| formula | space group | system | functional | remark | result | measured |
|---|---|---|---|---|---|---|
| trigonal Mn₃Nb₆O₁₁ | No. 164 | (0001) facet | r2SCAN | may be polar | surface energy per unit area 1.2 J/m^2 | - |
| zinc-blende ZnS | F-43m | - | the study of doping limits (r2SCAN, against HSE06's band edges) | - | p-type Fermi level limit above Ev -0.36 eV; EC − EF at the n-type doping limit 0.11 eV | - |
| triclinic Ag₂S₂O₇ | No. 2 | - | HSE06 | - | calculated energy band gap 4.5 eV | - |
| KBePO4 | Pna21 | - | r2SCAN | - | flatness of the Wulff polyhedron 1.02; percentage area of the main crystallographic form in the equilibrium habit 23 %; weighted surface energy γ̄ (Wulff shape) 0.67 J/m^2 | - |
| monoclinic SrGa₄O₇ | No. 15 | - | r2SCAN | - | heat of formation -2.3 eV/atom | - |
| orthorhombic MgRuGe | No. 62 | (001) facet | r2SCAN+rVV10 | - | surface energy per unit area 1.6 J/m^2 | - |
| Ag2ZnSiSe4 | I-4 | neutral Ag vacancy | r2SCAN | - | total magnetic moment difference (cell with one vacancy minus perfect cell) 0.00 μ_B | - |
| Ba12MnRu3O28 | P1 | - | r2SCAN | - | mass density 5.87 g/cc; energy above the convex hull of competing phases 176 meV/atom; E_coh 4.89 eV/atom | - |
| monoclinic FeNbS₃ | No. 11 | - | HSE06 | - | calculated energy band gap 0.5 eV | - |
| FeGaTeO6 | P-31c | - | HSE06 | - | calculated Eg^dir 3.49 eV | - |
| Fe2Rh2Al | R-3m | - | r2SCAN | - | mass density 8.69 g/cc; energy above the convex hull of competing phases 131 meV/atom; E_coh 5.22 eV/atom; density of states at the Fermi level 0.50 per eV per atom | - |
| BaAg4As2 | R-3m | - | r2SCAN | - | bulk elastic modulus 64 GPa | - |
| Zn2As2O7 | C2/c | - | r2SCAN | - | cell volume per atom 12 Å³/atom | volume 12.13 Å³/atom (240 K, diffraction) |
| trigonal BaInSnH | No. 156 | - | HSE06 | - | cell volume per atom 27 Å³/atom | - |
| tetragonal Ti₄CrBi₂ | No. 140 | - | r2SCAN | - | net spin moment 0.0 μB per atom | - |
| monoclinic AgIn₂AsS₂ | No. 9 | (110) facet | r2SCAN+rVV10 | - | surface energy per unit area 0.6 J/m^2 | - |